First-principles data

Formula; Space group; System; Theory; Remark; Mean atomic volume [Å³/atom]; measured
SnGeSi4; I-4m2; -; PET-OMat-S (machine-learned potential); -; 23.2; -
ZnMgCdSSe₂; Cc, monoclinic; -; HSE06 hybrid DFT; -; 24.9; -
BiIn; P4/nmm, tetragonal; -; DFT (PBEsol); -; 29.2; volume 29.88 Å³/atom (diffraction)
Tl₃FBr₂; Immm, orthorhombic; -; DFT (PBEsol); -; 29.8; -
Cd3SSe2; P3m1; -; r2SCAN meta-GGA; -; 27.7; -
Al₅GaPAs₅; P3m1, trigonal; -; GFN1-xTB (tight binding); -; 21.9; -
CoCuGa2; I-4m2; -; r2SCAN meta-GGA; -; 12.3; -
Sn₄S₃Se; C2/m, monoclinic; -; DFT (PBEsol); -; 24.3; -
Ca2AuSb; I4/mmm; -; r2SCAN meta-GGA; -; 26.3; -
InLaO₃; P6₃/mmc, hexagonal; -; DFT (PBEsol); -; 15.5; InLaO3 (Pnma): volume 13.97 Å³/atom (295 K, diffraction)
monoclinic TaInO₄; -; -; MS-B86bl; -; 12.4; volume 11.98 Å³/atom (diffraction)
Mg2Ag2Ga2SeS5; P1; -; PET-OMat-S (machine-learned potential); -; 23.1; -
Ba₄Cl₃FAt₄; I-42m, tetragonal; -; SCAN+rVV10; -; 35.0; -
Sc₃As₂Se; Immm, orthorhombic; -; DFT (PBEsol); -; 19.8; -
CaCN₂; R-3m, rhombohedral; -; AM05; -; 14.6; volume 14.54 Å³/atom (diffraction)
GeSi₆C; R3m, rhombohedral; pressure: 10 GPa; HSE06 hybrid DFT; -; 16.6; -
SnReS2Se2; P-6m2; -; rVV10; -; 22.3; -
InAlAg₂Sc₂; Pm, monoclinic; -; DFT (PBEsol); doubtful: it relaxed to a cell whose proportions differ from the given one's by over 8%; 19.3; -
Ga₅ScN₆; Cm, monoclinic; -; TM; doubtful: the cell isn't fully relaxed; 11.9; -
NiPdAg₃; P2/m, monoclinic; pressure: 8 GPa; r2SCAN meta-GGA; doubtful; 14.6; -
Mg5ZnO6; P-6m2; +2% biaxial strain in the (11-20) plane; PET-OMAD-S (machine-learned potential); -; 11.3; -
V₂Sr₃O₈; R-3m, rhombohedral; (10-10) in-plane biaxial strain of -1.5%; r2SCAN meta-GGA; -; 13.8; unstrained V2Sr3O8 (R-3m): volume 14.10 Å³/atom (diffraction)
BiTl₃Se₄; I4/mmm, tetragonal; -; r2SCAN+SOC; -; 28.0; -
GaInZn₂; P4/mmm, tetragonal; -; HSE06 hybrid DFT; -; 18.8; -
PbSnTe2; R3m; -2.4% uniaxial strain along [1-100]; r2SCAN+rVV10; -; 33.9; -
Ga₂NiCoGe₂; P-4m2, tetragonal; -; DFT (PBEsol); -; 14.1; -
SnGeSi₆; R3, rhombohedral; -; DFT (PBEsol); -; 19.7; -
AuSrBaAs; F-43m, cubic; -; DFT-LDA; -; 27.6; -
SnIrTa; F-43m, cubic; -; HSE06 hybrid DFT; -; 19.6; -
beta-SeO₂; -; (001) in-plane biaxial strain of -0.8%; r2SCAN+D3(BJ); -; 14.1; unstrained SeO2 (P42/mbc): volume 14.65 Å³/atom (173 K, diffraction)
Zr₃N₄; Fd-3m, cubic; -; PBE0; -; 13.5; Zr3N4 (I-43d): volume 10.94 Å³/atom (diffraction)
Zn₂MgO₃; P3m1, trigonal; (0001) in-plane biaxial strain of +3%; DFT-LDA; -; 11.7; -